| Crystal | Space group | Case | observed | Theory | Result |
|---|---|---|---|---|---|
| Pt-Ag compound PtAg7 | Fm-3m | - | - | DFT (r2SCAN) | G-modulus 39 GPa; Young's modulus 105 GPa |
| calcium lead nitride CaPbN2 | R-3m | - | - | r²SCAN+rVV10 | calculated density 8.03 g/cc; E_compound − E_competing phases 337 meV/atom; cohesive energy of the solid 3.92 eV per atom |
| titanium palladium antimonide Ti3PdSb7 | Pnma | - | - | DFT (r2SCAN) | V/N 21.7 Å^3/atom |
| orthorhombic dimanganese boride | Fddd | (101) face | - | DFT (r2SCAN) | workfunction 4.64 eV |
| thallium titanium oxide Tl2Ti2O7 | Fd-3m | - | - | r²SCAN+U | calculated density 7.85 g/cc; E_compound − E_competing phases 78 meV/atom; Fermi-level density of states 0.03 per eV per atom |
| beta-thallium tellurite | - | - | Tl2TeO3 (Pban): volume = 20.07 Å³/atom (diffraction) | DFT (r2SCAN) | V/N 20.7 Å^3/atom |
| Ta-Pd-Al compound TaPd12Al3 | P4/mmm | - | - | DFT (r2SCAN) | B_0 188 GPa |
| L12 MgPt3 | - | - | - | r²SCAN+rVV10 | calculated density 16.89 g/cc; E_compound − E_competing phases -45 meV/atom; cohesive energy of the solid 5.65 eV per atom; Fermi-level density of states 0.91 per eV per atom |